Simulation summary

Cu$_{3}$AgNi (Imm2), biaxially strained by +3% in the (001) plane by PBEsol (remark: without LO-TO splitting) => ω$_{max}$(Γ) 236 cm^-1
M-type yttrium tantalate, under uniaxial strain of +1% in the [100] direction by PET-OMAD-S (machine-learned potential) => average volume per atom 12 Å^3/atom [experiment: unstrained YTaO4 (P2/c): volume = 12.25 Å³/atom (diffraction)]
Zn$_{2}$MgCl$_{6}$ (C2/m) by r²SCAN+D3(BJ) => density ρ 3.174 g/cm3, average nearest-neighbor distance ⟨d$_{NN}$⟩ 2.459 Å, lattice parameter a 15.54 Å, unit-cell parameter b 3.565 Å, c 7.139 Å, β (conventional cell) 103.4 degrees
CuScTe$_{2}$ (P$\bar{4}$2$_{1}$m) by PBEsol (remark: doubtful: the gap is so narrow that the bands may be inverted) => CBM effective mass 0.33 m_e
lithium nitrate (R32) by MS-B86bl => theoretical minimum vertical band gap 3.861 eV
ordered Sc$_{0.5}$Al$_{0.5}$YN$_{2}$ (P2/m) by TM => theoretical minimum vertical band gap 0.292 eV
silver mercury iodide (P$\bar{4}$2m) by r2SCAN => hole conductivity effective mass (directional harmonic mean) 0.520 m_e
Al$_{2}$CuAg (Pmm2) by r2SCAN => λ$_{ep}$ 0.218, electron mean free path at 300 K 24.16 nm
ordered Si$_{0.5}$Ge$_{0.5}$ (I2$_{1}$2$_{1}$2$_{1}$) by HSE06 => theoretical minimum vertical band gap 1.240 eV
AgW$_{7}$ (C2/m) by SevenNet-0 (machine-learned potential) => ΔE$_{f}$ 0.2 eV/atom
Na2MnGeS4 (I-4) by PBEsol => ΔE$_{f}$ -0.8 eV/atom
ordered Ga$_{0.25}$Al$_{0.75}$Sb$_{0.25}$As$_{0.75}$ (P3m1) by B3PW91 => theoretical electronic band gap 1.1 eV
Rb2Li2HfSe4 (C222) by LDA => hole conductivity effective mass (directional harmonic mean) 1.009 m_e
cesium nitrate (R3m) by PBEsol => average volume per atom 20 Å^3/atom [experiment: CsNO3 (P31): volume = 18.00 Å³/atom (diffraction)]
MgIr2Ga (P4/mmm), -1.5% biaxial strain in the (100) plane by HSE06 => average volume per atom 14 Å^3/atom
AgPtSr$_{2}$N (P4/mmm) by HSE06 => electronic DOS in a window of about ±0.2 eV centered on the Fermi energy 0.302 states/eV per atom, G$_{H}$ 34.51 GPa, isotropic Young's modulus in the Voigt–Reuss–Hill (VRH) scheme 88.01 GPa, C$_{11}$ 100.4 GPa, C$_{12}$ 20.74 GPa, C$_{13}$ 40.11 GPa